Computed values

When Cs2CuBiF6 in #123 is calculated with SevenNet-0 (machine-learned potential), the bulk modulus B is 23 GPa.
We ran PET-MAD-S 1.6 (machine-learned potential) on TaN in #186 and found that its V/N is 13 Å3/atom. As measured, TaN (P6/mmm) has a volume of 11.31 Å³/atom (diffraction).
When LiF in Fm-3m is calculated with LDA, the mass density is 2.878 g/cm³, the mean nearest-neighbor separation is 1.956 Å, the lattice parameter a is 3.912 Å and the average nearest-neighbor distance at the 6-coordinate Li site is 1.956 Å. As measured, LiF (Fm-3m) has a density of 2.64 g/cm³ (single crystal, 295.4 K) and a = 4.017 Å.
We ran PBE+D3(BJ) on BeGa2O4 in #11 ((001) biaxial strain, ε = +1.2%) and found that its computed energy gap is 2.5 eV.
When monoclinic ZnWO4 is calculated with MACE-MPA-0 (machine-learned potential), the V/N is 12 Å3/atom. As measured, ZnWO4 (P2/c) has a volume of 11.03 Å³/atom (diffraction).
We ran PET-MAD-S 1.6 (machine-learned potential) on BAlAsSb in P3m1 and found that its formation energy per atom is 0.3 eV atom⁻¹.
When Cu2NiSe3 in P-6m2 (at 3 GPa) is calculated with GGA-PBEsol, the near-Fermi-level density of states (DOS, window half-width ≈ 0.4 eV) is 0.665 states/eV per atom.
When a 2D slab of Hf2Sn2S3Se5 is calculated with GGA-PBEsol, the formation energy per atom is -0.9 eV atom⁻¹.